DFT (PBEsol) run on LiRuC2O6 [R-3] finished: volume = 9.1 Å³/atom
DFT (r2SCAN) run on monoclinic In2AlGa2P4As [Cm], +2.4% uniaxial strain along [100] finished: volume = 23.1 Å³/atom
revTPSS run on hexagonal HfN (hafnium(III) nitride) [P63/mmc], started as NiAs type finished: volume = 11.9 Å³/atom [experiment: HfN (Fm-3m): volume 11.53 Å³/atom (diffraction)]
PET-OMat-S (machine-learned potential) run on monoclinic TaNb2W3Al2 [C2] finished: volume = 16.6 Å³/atom
GFN1-xTB (tight binding) run on tellurobismuthite (dibismuth tritelluride) finished: volume = 30.2 Å³/atom [experiment: volume 33.95 Å³/atom (diffraction)]
EAM (force field) run on tetragonal Pt12CoNi2 [I4/m] finished: volume = 14.1 Å³/atom
MEAM (force field) run on tetragonal Co4Pd [I4/mmm], -1.5% biaxial strain in the (100) plane finished: volume = 11.6 Å³/atom
hybrid DFT (HSE06) run on Zr2TiCo3Cu6 [Fmmm] finished: volume = 13.0 Å³/atom
r²SCAN+D3(BJ)-ATM run on VPd5Si [P4/mmm] finished: volume = 14.7 Å³/atom
MACE-MPA-0 (machine-learned potential) run on trigonal CdHgSSe [P3m1], -0.8% biaxial strain in the (0001) plane finished: volume = 28.4 Å³/atom
rVV10 run on trigonal SbS [P-3m1], -1% biaxial strain in the (0001) plane finished: volume = 26.3 Å³/atom
DFT (PBEsol) run on tetragonal Pd12CuSn3 [P4/mmm] finished: volume = 15.2 Å³/atom